Simulation summary

Task: estimate the GFN1-xTB (tight binding) result for beta-Si3N4 (under +2.25% shear between [0001] and [11-20]) (remark: without LO-TO splitting).
Answer: highest zone-center phonon 849 cm-1
Measurements on unstrained Si3N4 (beta, P63/m) find a highest zone-centre phonon of 1045 cm⁻¹ (ceramic, 300 K, micro-Raman).

Q: What does PET-OMAD-S (machine-learned potential) give for In5P2As3 (space group I-4m2)?
A: The bulk modulus is 57 GPa.

Task: estimate the DFT-PBEsol result for ScYNa2SeS3 (space group Pm).
Answer: mean electronic relative permittivity 6.075 and long-wavelength refractive index (mean over directions) 2.465

Task: estimate the MACE-MPA-0 (machine-learned potential) result for Zn2AgAu2Ca (space group P-3m1) ((0001) in-plane biaxial strain of -1%).
Answer: energy relative to the unstrained cell 1.612 meV/atom and mean in-plane stress, positive in tension -1.308 GPa

Q: What does PET-OMAD-S (machine-learned potential) give for rock-salt PbSe (space group Fm-3m) (ε_[111] = -3.6%, uniaxial) (remark: without LO-TO splitting)?
A: The highest zone-center phonon is 63 cm-1.
Experimentally, unstrained PbSe (Fm-3m) has a zone-centre TO phonon of 44 cm⁻¹ (300 K).

Task: estimate the r2SCAN+D3(BJ)-ATM result for MgCdSeTe (space group I212121).
Answer: volume 30.4 Å³/atom

Task: estimate the r2SCAN+D3(BJ)-ATM result for Zn3MgSe4 (space group Pm).
Answer: lowest optical phonon at the zone centre (negative if imaginary) 51.79 cm⁻¹, mean electronic relative permittivity 5.729 and long-wavelength refractive index (mean over directions) 2.393

Task: estimate the SCAN result for InSb (ε_[110] = +1.2%, uniaxial).
Answer: volume 34.9 Å³/atom
Measurements on unstrained InSb (F-43m) find a volume of 34.12 Å³/atom (diffraction).